Simulation summary

| Crystal | Space group | Theory | Result | experiment |
|---|---|---|---|---|
| AuLiSe | P4/mmm | r²SCAN | N(E) within ~0.2 eV of E_F 0.268 states/eV per atom; average v_F 6.286 10⁵ m/s | - |
| B2 MgSc | Pm-3m | r²SCAN | N(E) within ~0.2 eV of E_F 1.069 states/eV per atom; average v_F 3.614 10⁵ m/s | - |
| VMoN2 | P3m1 | GGA-PBE | N(E) within ~0.2 eV of E_F 0.409 states/eV per atom | - |
| D03 Fe3Ge | - | RPBE | N(E) within ~0.2 eV of E_F 0.848 states/eV per atom; average v_F 3.369 10⁵ m/s; electron spin polarization in an energy window around E_F -28.94 %; largest on-site spin moment 2.550 Bohr magnetons | Fe3Ge (Pm-3m): ordered moment 2.2 μB (for Fe, by magnetisation measurements) |